DFT results

Crystal; Space group; System; Functional; Remark; Result; measured
PtVS4; P2/m; -; r2SCAN; -; "density of states within about 0.2 eV of the Fermi level 0.432 states/eV per atom; spin polarisation near the Fermi level 64.07 %; largest spin moment on one atom 1.212 μB"; -
TiNbGe4; F222; -; PBEsol; -; volume 16 Å³/atom; -
SbB5P6; Amm2; -; LDA; doubtful: it includes the strain energy of another functional's geometry; formation energy 0.4 eV/atom; -
Sn2PbCaO6; Pmm2; -; PBEsol; doubtful; hole mass (harmonic mean over directions) 1.944 m_e; -
TaAsO5; Pnma; sheared by +1.2% between the [100] and [001] axes; PET-MAD-S 1.6 (machine-learned potential); -; "energy relative to the unstrained cell 0.144 meV/atom; shear stress 0.310 GPa"; -
SnMgO2; Ama2; -; PBE; -; theoretical smallest direct gap 1.539 eV; -
gamma-zirconium monohydride; -; at 12 gigapascals; PBE; -; volume 12 Å³/atom; ZrH (P42/mmc) at ambient pressure: volume = 13.01 Å³/atom (diffraction)
In2GaYN4; Pm; at 3 GPa; PBEsol; -; volume 15 Å³/atom; -
rock-salt rubidium chloride; Fm-3m; -; PBE+D3(BJ); -; "mean electronic relative permittivity 2.357; long-wavelength refractive index (mean over directions) 1.535; birefringence (extraordinary less ordinary index) 0.000"; electronic permittivity = 2.19 (rock-salt, square of optical refractive index), refractive index = 1.49 (rocksalt, single crystal)
RuPdZnPb; P4mm; +1.6% biaxial strain in the (001) plane; PET-MAD-S 1.6 (machine-learned potential); without LO-TO splitting; highest zone-center phonon frequency 184 cm-1; -
ordered Si0.5Ge0.25Sn0.25; Cm; +1% equibiaxial strain in (001), other strain components zero; GFN1-xTB (tight binding); -; "energy relative to the unstrained cell 2.521 meV/atom; mean in-plane stress, positive in tension 1.657 GPa"; -
Ni2CoMg6; P2; +2% biaxial strain parallel to (001); LDA; -; net magnetic moment 0.0 μB/atom; -
CuGaSSe; Pmm2; -2% biaxial strain in the (001) plane; PBE; -; "longest distance from S to its first shell of neighbours 2.361 Å; strain normal to the (001) plane 2.322 %"; -
GdYPt2Sb2; R3m; -; LAK; -; net magnetic moment 1.2 μB/atom; -
Sn5FePd4Y3; C2/m; -; PBE; -; largest spin moment on one atom 2.370 μB; -
CoCu2SiS4; I-42m; +1.6% equibiaxial strain in (001), other strain components zero; r2SCAN; -; net magnetic moment 0.0 μB/atom; -